DFT results

Formula, Space group, System, Theory, Result, experiment
ZnSiO3, Cm, -1% uniaxial strain along [001], DFT-PBEsol, atomic volume 9.9 Å³/atom, unstrained ZnSiO3 (C2/c): volume = 11.05 Å³/atom (diffraction)
NbPt3SSe7, Pm, -, DFT-PBE, theoretical VBM–CBM gap 0.00 eV, -
BC8 C, -, +2.4% biaxial strain in the (110) plane, DFT (r2SCAN), mass density 3.407 g/cm^3; nearest-neighbor distance averaged over all atoms 1.460 angstrom; minimum first-shell distance around C 1.453 angstrom; first-shell C bond distance (max.) 1.672 angstrom; relative change in the (110) interplanar spacing -0.162 %, unstrained C (phase not stated): density = 2.27 g/cm³
L10 FePd, P4/mmm, at 7.5 GPa, DFT (r2SCAN), density of states within about 0.2 eV of the Fermi energy 0.583 states/eV per atom; mean Fermi speed 5.243 10⁵ m/s; spin polarization near E_F -56.87 %; largest atomic spin magnetic moment 3.184 μB, "FePd (P4/mmm) at ambient pressure: ordered moment = 3.01 μB (for Fe, extrapolated from room temperature to 0 K, by neutron diffraction)"